ordered AlP0.8As0.2 (space group Imm2, #44) was studied in r2SCAN, where its atomic volume equals 20.9 A^3/atom.
Within AM05, AgLa (space group Pm-3m, #221) is found to have an atomic volume of 26.5 A^3/atom. Experimentally, it has a volume of 26.58 Å³/atom (diffraction).
Sc2Se2Te (space group Immm) was studied in PBEsol, where its atomic volume equals 25.8 A^3/atom.
Cu3Ir (space group I4/mmm, #139) was studied in optB88-vdW, where its atomic volume equals 12.7 A^3/atom.
Within MS1, V3P (space group Pm-3n, #223) is found to have an atomic volume of 12.2 A^3/atom.
Ni3Sn4 (space group C2/m, #12) (P = 10 GPa) was studied in PBEsol, where its atomic volume equals 16.2 A^3/atom. As measured, Ni3Sn4 (C2/m) at ambient pressure has a volume of 17.86 Å³/atom (diffraction).
Hf2PdNi3Al2 (space group P-4m2) was studied in r2SCAN+rVV10, where its atomic volume equals 14.3 A^3/atom.
Within r2SCAN, Fe2Co (space group Cmmm, #65) is found to have an atomic volume of 11.4 A^3/atom.
Cd2HgIn3Sb3S3 (space group Cm, #8) was studied in PBEsol, where its atomic volume equals 29.9 A^3/atom.
LiCdP (space group R-3m, #166) was studied in PET-OMAD-S+D3(BJ) (machine-learned potential), where its atomic volume equals 17.7 A^3/atom.
Within HSE06+D3, AsSI (space group P2_1/m, #11) is found to have an atomic volume of 29.9 A^3/atom.
Zr2Pd2LiAg (space group Amm2, #38) was studied in WC, where its atomic volume equals 17.3 A^3/atom.
ZrCuGe (space group P4/nmm, #129) was studied in r2SCAN+SOC, where its atomic volume equals 16.3 A^3/atom.
Within WC, ordered In0.5Ga0.5N (space group P3m1, #156) is found to have an atomic volume of 13.5 A^3/atom.
Within PET-OMAD-S (machine-learned potential), Ta2NbCN2 (space group Pm, #6) is found to have an atomic volume of 11.5 A^3/atom.
Sr4SeTeS2 (space group Cmmm, #65) was studied in HSE06, where its atomic volume equals 30.9 A^3/atom.
Within WC, BaSr4Ca (space group P4/mmm, #123) is found to have an atomic volume of 48.3 A^3/atom.
Within LDA, La2Fe2Al2C (space group C2/m, #12) (+0.8% (001) biaxial strain) is found to have an atomic volume of 17.9 A^3/atom.
Within r2SCAN, Ga3NAs2 (space group P3m1, #156) (+1.2% (10-10) biaxial strain) is found to have an atomic volume of 19.1 A^3/atom.
Mg3Ca (space group I4/mmm) was studied in PBEsol, where its atomic volume equals 26.4 A^3/atom.
Within r2SCAN+D3(BJ)-ATM, Ga4N3As (space group P3m1, #156) (-1.5% (10-10) biaxial strain) is found to have an atomic volume of 13.4 A^3/atom.
Within mBEEF, Ba2SrAu3O6 (space group C2/m, #12) is found to have an atomic volume of 22.6 A^3/atom.
Within r2SCAN, β-Ge3N4 is found to have an atomic volume of 12.4 A^3/atom.
Cu3O (space group P-31m) (at 12 GPa) was studied in SevenNet-l3i5 (machine-learned potential) (remark: doubtful: it relaxed to a cell whose proportions differ from the given one's by over 8%), where its atomic volume equals 10.2 A^3/atom.